Calculated properties

[HSE06 hybrid DFT] HfSiO4 (space group Cmmm, No. 65), in the TiSiO4 lattice: calculated smallest direct gap = 3.408 eV
[GGA-PBE] PbSnO2, isolated sheet, biaxial strain ε_∥ = +0.8%: calculated smallest direct gap = 2.479 eV
[GGA-PBEsol] AlSb (space group F-43m), +2.4% biaxial strain in the (111) plane, other dimensions held: calculated smallest direct gap = 0.966 eV; vs lab value: unstrained AlSb (F-43m): smallest direct gap = 2.3 eV
[GW (G0W0 from PBE)] BaZrO3 (space group P4mm), on the lattice of PbZrO3: calculated smallest direct gap = 4.831 eV; vs lab value: unstrained BaZrO3 (cubic perovskite, Pm-3m): smallest direct gap = 4.89 eV (UV-visible transmittance)
[GGA-PBEsol] AlSc2N3 (space group Immm, No. 71): calculated smallest direct gap = 1.573 eV
[HSE06 hybrid DFT] ordered Cd0.8Hg0.2Se (space group I-4m2, No. 119), +3% biaxial strain in (100), no Poisson relaxation: calculated smallest direct gap = 0.910 eV
[r2SCAN meta-GGA] HfSnS4 (space group P-3m1, No. 164): calculated smallest direct gap = 1.961 eV
[GLLB-SC] BN (space group P63/mmc, No. 194): calculated smallest direct gap = 6.507 eV; vs lab value: BN (hexagonal (layered), P63/mmc): smallest direct gap = 6.42 eV (film, 300 K, photocurrent excitation spectroscopy)
[DFT-LDA] GeSi11 (space group Pmm2, No. 25), +1% strain applied along the [010] axis: calculated smallest direct gap = 0.411 eV
[HSE06@PBE] rutile MgF2 (space group P42/mnm, No. 136), at p = 7.5 GPa: calculated smallest direct gap = 9.871 eV; vs lab value: MgF2 (P42/mnm) at ambient pressure: optical gap = 11.8 eV (single crystal)
[GGA-PBEsol] BiTaO4 (space group Cmmm, No. 65): calculated smallest direct gap = 1.743 eV; vs lab value: BiTaO4 (P-1): band gap = 2.77 eV (powder, UV-visible diffuse reflectance)
[GGA-PBEsol] Ge3Si3N8 (space group Pm), -2% biaxial strain in the (001) plane: calculated smallest direct gap = 3.398 eV